When Ta2TiCN2 (P3m1, #156) is calculated with PBEsol+DMFT, the largest lasting moment of a d shell in the paramagnet is 0.183 μB, the largest instantaneous moment of a d shell is 1.432 μB and the mass enhancement of the quasiparticles is 1.146.
We ran r²SCAN on PdRuTi4 (P4/mmm, #123) (ε_biax = -2% in the (001) plane) (remark: without LO-TO splitting) and found that its highest zone-center phonon frequency is 333 cm-1.
When Cs2AuP (Cmcm) is calculated with r²SCAN (remark: doubtful), the mean electronic relative permittivity is 6.297 and the long-wavelength refractive index (mean over directions) is 2.510.
When YRh3Ga2 (P6/mmm) is calculated with mBEEF, the volume is 16.7 Å³/atom.
When ordered In0.25Ga0.75P (P3m1, #156) is calculated with GFN1-xTB (tight binding), the volume is 23.2 Å³/atom.
We ran r²SCAN on VAg3Se4 (P-43m, #215) and found that its hole mass (harmonic mean over directions) is 0.628 m_e.
When Li2Ca2SbBi (P-6m2, #187) is calculated with r²SCAN, the volume is 25.5 Å³/atom.
As measured, ZrMo2O8 (C2/c) has a volume of 13.00 Å³/atom (diffraction). We ran r2SCAN+rVV10 on zirconium molybdate (ZrMo2O8) (C2/m, #12) and found that its volume is 14.3 Å³/atom.
We ran B1WC on NaScTe2 (P-3m1, #164) and found that its theoretical smallest direct gap is 2.149 eV.
As measured, unstrained FeC2N2S2 (C2/m) has a band gap of 3.2 eV (powder, diffuse reflectance). We ran HISS on FeC2N2S2 (C2/m, #12) (-1.5% axial strain in the [100] direction) (remark: not the ground state) and found that its theoretical band gap is 3.63 eV.
We ran PET-MAD-S 1.6 (machine-learned potential) on cadmium selenide (CdSe) (Fm-3m, #225) ((001) plane strained biaxially by +2%, remaining dimensions unchanged) and found that its energy relative to the unstrained cell is 7.849 meV/atom and its mean in-plane stress, positive in tension is 2.584 GPa.
We ran TASK on Zn2Be2MgS5 (R3m, #160) and found that its hole mass (harmonic mean over directions) is 0.611 m_e.
We ran r²SCAN on ordered Zn0.75Hg0.25S0.75Te0.25 (Pmm2, #25) and found that its theoretical band gap is 0.47 eV.
We ran PET-OMAD-S (machine-learned potential) on ZrVInC (P-3m1) and found that its volume is 15.4 Å³/atom.
When unstrained InCd2CuSe4 (alloy, F-43m) is measured, the band gap is 1.05 eV. When InCd2CuSe4 (Cm, #8) (ε_biax = +2% in the (010) plane) is calculated with SOGGA11-X, the theoretical smallest direct gap is 2.324 eV.
We ran r2SCAN+SOC on Heusler SnPd2Lu (fixed ScPd2Sn cell) and found that its density of states within about 0.2 eV of the Fermi level is 0.398 states/eV per atom and its mean Fermi velocity is 5.956 10⁵ m/s.
We ran r²SCAN on Zn2SrCl6 (C2/m, #12) and found that its theoretical band gap is 5.05 eV.
We ran LDA+U on ordered Ba0.5Sr0.5Mo0.5W0.5O4 (I-4m2, #119) and found that its mean electron effective mass is 1.10 m_e.
When ordered Mg0.5Zn0.5Zr3O (Fm-3m, #225) is calculated with vdW-DF-cx, the formation energy is -1.16 eV/atom.
We ran PBEsol+SOC on Pt4YMg (F-43m, #216) (fixed MgYNi4 cell) and found that its theoretical band gap is 0.00 eV.
In the lab, unstrained HfO2 (P21/c) shows a highest zone-centre phonon of 773 cm⁻¹ (Raman scattering). When HfO2 (Pca21) (-3% uniaxial strain along [001]) is calculated with PBEsol (remark: without LO-TO splitting), the highest zone-center phonon frequency is 739 cm-1.
We ran WC on sodium zirconate (Na2ZrO3) (Cmmm, #65) and found that its theoretical band gap is 3.20 eV.
Experimentally, TaB2 (P6/mmm) has a shear modulus of 228 GPa (powder) and a Young's modulus of 550 GPa. We ran PET-OMAD-S (machine-learned potential) on tantalum diboride (TaB2) (R-3m, #166) and found that its shear modulus (Hill average) is 149.9 GPa, its Young's modulus (Hill average) is 372.3 GPa, its elastic constant C11 is 382.8 GPa, its elastic constant C12 is 132.6 GPa, its elastic constant C13 is 133.5 GPa and its elastic constant C33 is 653.6 GPa.
When Mg2Sc6FeCo3 (I4mm) is calculated with PBEsol, the volume is 17.3 Å³/atom.